When the hexagonal MgCuAs (10$\bar{1}$0) surface [P6$_3$mc, no. 186] (7.1 Å thick) is calculated with vdW-DF, the ionization potential (IP) is 4.35 eV.
When La substituting for Sc (13-fold site) in Sc5P4O [I4] (1 in 15) is calculated with SOGGA11, the DOS within ~0.4 eV of E$_F$ is 0.235 states/eV per atom.
We ran CHGNet 0.3.0 (machine-learned potential) on Sr2CoReO6 [P2_1/c, #14] (remark: not the ground state) and found that its average volume per atom is 12.7 Å^3/atom. Measurements on Sr2CoReO6 (I4/m) find a volume of 12.30 Å³/atom (diffraction).
We ran rev-vdW-DF2 on triclinic HfTiTe$_6$ [P1, no. 1] and found that its DOS within ~0.4 eV of E$_F$ is 0.378 states/eV per atom.
We ran vdW-DF3-opt1 on tetragonal Ta$_4$Ru$_5$Zn [P4/mmm, no. 123] (remark: doubtful: it includes the strain energy of another functional's geometry) and found that its formation energy is -0.34 eV/atom.
When Li$_{\mathrm{Al}}$ in α-titanium aluminum carbide 312 (1 of 8 replaced) is calculated with HSE06, the DOS within ~0.4 eV of E$_F$ is 0.284 states/eV per atom.
When orthorhombic Sc$_6$HfZr [Pmm2, no. 25] is calculated with r²SCAN, the DOS within ~0.4 eV of E$_F$ is 1.449 states/eV per atom, the Voigt–Reuss–Hill shear modulus is 35.97 GPa, the VRH Young's modulus is 91.36 GPa, the alloy formation enthalpy from the Pmmn parent compounds Sc$_3$Zr and Sc$_3$Hf is 0.437 meV per atom, the Poisson's ratio (Voigt–Reuss–Hill average) is 0.270 and the speed of sound (longitudinal, polycrystalline) is 4.955 km s⁻¹.
When the tetragonal Mg$_4$Ga$_2$N (110) surface [I4$_1$/amd, no. 141] (7.5 Å thick) is calculated with r2SCAN+D4, the electron work function is 3.67 eV.
When the trigonal Pt$_3$CuAl$_6$ (11$\bar{2}$0) surface [P3m1, no. 156] (8.4 Å thick) is calculated with optB88-vdW (remark: doubtful: it includes the strain energy of another functional's geometry), the E$_{surf}$ is 1.42 J/m².
When the tetragonal Hf$_3$MnIr$_2$ (110) surface [P4/mmm, no. 123] (9.2 Å thick) is calculated with PBEsol, the E$_{surf}$ is 2.05 J/m².
We ran PBEsol on v$_{\mathrm{Ta}}$ (q = 0) in hexagonal TaNb$_3$C$_2$N$_2$ [P$\bar{6}$m2, no. 187] (periodic cell with 32 atoms) and found that its DOS within ~0.4 eV of E$_F$ is 0.330 states/eV per atom.
We ran HSE06 on the (010) surface of Rb2Au2SeTe [Amm2] (14.0 Å film) (remark: doubtful: the cells may differ in a second way, such as a distortion that only some of them made, so their differences needn't come from the stated change) and found that its CBM depth below vacuum is 2.34 eV.